Task: estimate the PBEsol+SOC result for Hf2TiSe4Te2 [P3m1].
Answer: density of states within about 0.2 eV of the Fermi level 0.280 states/eV per atom

Task: estimate the r²SCAN+D3(BJ) result for LiVF6 [C2/m] (ε_[001] = -2.4%, uniaxial) (remark: without LO-TO splitting).
Answer: highest zone-center phonon frequency 692 cm-1

Q: What does DFT (LDA) give for TiCoAl [I4mm] (ε_[001] = -1%, uniaxial)?
A: The density of states within about 0.2 eV of the Fermi level is 0.898 states/eV per atom, the mean Fermi velocity is 2.357 10⁵ m/s, the energy relative to the unstrained cell is 0.558 meV/atom and the uniaxial stress, positive in tension is -1.089 GPa.

Q: What does hybrid DFT (HSE06) give for VCu [Pm-3m]?
A: The volume is 12.7 Å³/atom.

Task: estimate the rSCAN result for ZrW3O8 [P1] (remark: doubtful: it includes the strain energy of another functional's geometry).
Answer: energy of mixing from ZrO2 and WO2 in the P21/c structure 78.49 meV/atom

Task: estimate the DFT-PBEsol result for VW2CN2 [C2].
Answer: formation energy -0.67 eV/atom

Q: What does r²SCAN+D3(BJ) give for InSbS4 [P2/m] (ε_[010] = -1.5%, uniaxial)?
A: The lowest optical phonon at the zone centre (negative if imaginary) is 73.09 cm⁻¹.

Task: estimate the GAM result for RbKLi2S2 [P4mm].
Answer: volume 23.5 Å³/atom

Task: estimate the PET-MAD-S 1.6 (machine-learned potential) result for wurtzite MgTe.
Answer: lowest optical phonon at the zone centre (negative if imaginary) 43.84 cm⁻¹

Task: estimate the DFT (r2SCAN) result for TaPt [P4/mmm] (remark: without LO-TO splitting).
Answer: highest zone-center phonon frequency 160 cm-1

Task: estimate the WC result for Ca2LaS3 [P-3m1].
Answer: density of states within about 0.2 eV of the Fermi level 0.266 states/eV per atom

Q: What does DFT-PBEsol give for ScTaO4 [I-4m2] (remark: without LO-TO splitting)?
A: The highest zone-center phonon frequency is 674 cm-1.

Task: estimate the TPSS result for Al5P4Sb [I-4] (-4.5% biaxial strain in the (001) plane).
Answer: energy relative to the unstrained cell 36.35 meV/atom and mean in-plane stress, positive in tension -6.088 GPa

Task: estimate the hybrid DFT (HSE06) result for ZnO [P3m1] (-1.2% (0001) biaxial strain).
Answer: calculated band gap 2.43 eV
Experimentally, unstrained ZnO (phase not stated) has a band gap of 3.2 eV (near room temperature).

Q: What does DFT-PBEsol give for SrPbO3 [R-3]?
A: The formation energy is -1.79 eV/atom.
When SrPbO3 (Pnma) is measured, the formation enthalpy is -949.4 kJ/mol (powder, 298.15 K, isoperibol solution calorimetry in 6M HCl).

Q: What does DFT (LDA) give for monoclinic Ba2BiTaO6 (+1% (100) biaxial strain)?
A: The volume is 15.5 Å³/atom.

Task: estimate the r²SCAN+D3(BJ) result for SrBi2SnO6 [R3] (pressure: 4 GPa).
Answer: volume 14.7 Å³/atom

Q: What does PET-OMAD-S (machine-learned potential) give for Pb3P4 [P-43m] (remark: without LO-TO splitting)?
A: The highest zone-center phonon frequency is 255 cm-1.

Task: estimate the hybrid DFT (HSE06) result for IrPt4 [I4/m] (ε_[110] = +2%, uniaxial).
Answer: lowest optical phonon at the zone centre (negative if imaginary) 81.92 cm⁻¹

Task: estimate the PBEsol+DMFT result for NiAg2In [I4/mmm] (using the AuAg2In cell parameters).
Answer: largest lasting moment of a d shell in the paramagnet 0.331 μB, largest instantaneous moment of a d shell 0.988 μB and mass enhancement of the quasiparticles 1.811

Q: What does r²SCAN+SOC give for InGa2AlAs4 [I-42m]?
A: The formation energy is -0.47 eV/atom.

Q: What does SevenNet-0 (machine-learned potential) give for Ca2ThTeS3 [Amm2]?
A: The formation energy is -1.88 eV/atom.

Q: What does DFT (r2SCAN) give for Au3Ag4 [Immm] (ε_[010] = +3.6%, uniaxial)?
A: The density of states within about 0.2 eV of the Fermi level is 0.234 states/eV per atom, the energy relative to the unstrained cell is 4.130 meV/atom and the uniaxial stress, positive in tension is 2.184 GPa.

Q: What does hybrid DFT (HSE06) give for Fe2SnGe [P4/mmm]?
A: The lowest optical phonon at the zone centre (negative if imaginary) is 78.72 cm⁻¹.